- BN (F-43m), +4.5% shear strain between [110] and [001]: revM11 calculated band gap 11.22 eV; vs measured: unstrained BN (cubic, F-43m): band gap = 6.0 eV (uncertainty 0.5 eV, X-ray emission spectra)
- Ag2CuAl (No. 99): HSE03 calculated band gap 0.00 eV
- RhPt5 (No. 12), uniaxial [100] strain of +3.6%: r²SCAN calculated band gap 0.00 eV
- Ag2TeF6 (No. 162): HSE06 calculated band gap 3.06 eV
- AgAsSe (No. 164): r²SCAN calculated band gap 0.00 eV
- Se2Br (No. 12): LDA (remark: doubtful: the gap is so narrow that the bands may be crossed or inverted) calculated band gap 0.09 eV
- BaLaCuS2Se (No. 63): HSE06 calculated band gap 2.17 eV
- HfPbSi2O8 (I-4m2): r²SCAN0+SOC calculated band gap 4.45 eV
- GaAl3As2PSb (No. 6), +0.5% biaxial strain parallel to (001): M11 calculated band gap 4.98 eV
- InGaAlAs3 (No. 20): GW (G₀W₀@r²SCAN) calculated band gap 1.52 eV
- ordered In0.25Ga0.75As (No. 6): GW (G₀W₀@r²SCAN) calculated band gap 0.85 eV; vs measured: In0.25Ga0.75As (alloy, F-43m): band gap = 1.18 eV (film, strained on GaAs, optical measurement)
- Na2AgCl3 (No. 71), -2% biaxial strain parallel to (001): HSE06 calculated band gap 3.92 eV
- SrO (No. 194), wurtzite input cell: WC calculated band gap 2.66 eV; vs measured: SrO (Fm-3m): band gap = 5.7 eV
- NbRuMo2 (No. 44): r²SCAN+SOC calculated band gap 0.00 eV
- TaAu (No. 63), in the TaPt lattice: HSE06 calculated band gap 0.00 eV
- ordered Si0.4375Ge0.5625 (No. 156), uniaxial [0001] strain of +2.4%: evGW@r²SCAN calculated band gap 0.60 eV
- WH (No. 194), -4.5% biaxial strain parallel to (0001): HISS+SOC calculated band gap 0.00 eV
- Ni3Sn (P63/mmc), -1.2% uniaxial strain along [1-100]: HSE06 calculated band gap 0.00 eV; vs measured: unstrained Ni3Sn (P63/mmc): band gap = 0 eV (metallic, no gap)
- InAl3As2Sb2 (No. 160): HISS calculated band gap 1.51 eV
- Y3Ir2Zn (No. 123): WC calculated band gap 0.00 eV
- ordered Cd0.6Hg0.4S (No. 160): HSE06 calculated band gap 1.12 eV
- SrBi2O4 (C2/m), +1% uniaxial strain along [001]: RS-DDH+SOC calculated band gap 4.10 eV
- MnP-type NiSi, uniaxial [001] strain of -3%: AM05 calculated band gap 0.00 eV; vs measured: unstrained NiSi (Pnma): band gap = 0 eV (metallic, no gap)
- Pb3Zn2S4Te (No. 160): r²SCAN+rVV10 calculated band gap 0.00 eV
- Nb3Mo3NiAl (No. 25): r²SCAN calculated band gap 0.00 eV
- LaCo2Si2 (No. 139), in the LaOs2Si2 lattice: HSE06 calculated band gap 0.00 eV
- AgAlSe2 (No. 156): WC calculated band gap 0.76 eV; vs measured: AgAlSe2 (I-42d): band gap = 2.55 eV
- RbAu3Si (No. 160), +1% biaxial strain parallel to (11-20): rSCAN calculated band gap 0.15 eV
- As2SSe2 (No. 166): N12 calculated band gap 0.59 eV; vs measured: As2SSe2 (amorphous): optical gap = 1.94 eV
- Ba2AlVO6 (Fm-3m): r²SCAN calculated band gap 1.61 eV
- SrMgZnIn2 (No. 119): HISS calculated band gap 0.00 eV
- PdPtS2 (No. 98): mBJ calculated band gap 0.31 eV